According to GGA-PBEsol, Ag3Ni (Pmm2) (remark: doubtful) has a ⟨v_F⟩ of 4.462 10⁵ m/s.
When unstrained Ni3Si (Pm-3m) is measured, the Young's modulus is 139.3 GPa. According to LDA, L12 trinickel silicide (keeping the Ni3Ge lattice) has a ⟨v_F⟩ of 1.641 10⁵ m/s, a G_Hill of 104.8 GPa, a polycrystalline Young's modulus (Hill) of 269.1 GPa, an elastic constant C11 of 316.7 GPa, an elastic constant C12 of 152.4 GPa and an elastic constant C44 of 123.4 GPa.
At the r²SCAN level, hcp aluminium (remark: doubtful) shows a ⟨v_F⟩ of 15.36 10⁵ m/s.
According to revTPSS, Co2GeSi (P4/mmm) (8 GPa) (remark: doubtful) has a ⟨v_F⟩ of 4.264 10⁵ m/s.
In the lab, Sb (rhombohedral, R-3m) shows a Young's modulus of 78 GPa. In the lab, Sb (trigonal, R-3m) shows a shear modulus of 20 GPa. At the LDA level, Sb (Pm-3m) shows a ⟨v_F⟩ of 16.21 10⁵ m/s, a G_Hill of 27.97 GPa, a polycrystalline Young's modulus (Hill) of 73.33 GPa, an elastic constant C11 of 160.0 GPa, an elastic constant C12 of 16.89 GPa and an elastic constant C44 of 13.10 GPa.
According to GGA-PBEsol, NbAlO2 (R-3m) has a ⟨v_F⟩ of 2.998 10⁵ m/s.
At the LDA level, elemental silicon (Si) (P63/mmc) (remark: doubtful) shows a ⟨v_F⟩ of 14.00 10⁵ m/s.
According to GGA-PBE, FeMnTe2 (P-3m1) (uniaxial strain ε = +0.5% along [0001]) has a ⟨v_F⟩ of 3.591 10⁵ m/s and a maximum local spin moment of 3.542 Bohr magnetons.
According to GGA-PBE, NbTaC (P3m1) (remark: doubtful) has a ⟨v_F⟩ of 3.140 10⁵ m/s.
At the RPBE level, IrAgCu (P3m1) (remark: doubtful) shows a ⟨v_F⟩ of 3.859 10⁵ m/s.
According to LDA, silver aluminum oxide (AgAlO2) (P4/mmm) (keeping the AgGaO2 lattice) has a ⟨v_F⟩ of 2.146 10⁵ m/s.
In the lab, MnTe (P63/mmc) shows an ordered moment of 4.62 μB (for Mn, at 2 K, by neutron diffraction, on a single crystal). At the LDA level, manganese(II) telluride (MnTe) (P63/mmc) shows a ⟨v_F⟩ of 3.327 10⁵ m/s and a maximum local spin moment of 4.186 Bohr magnetons.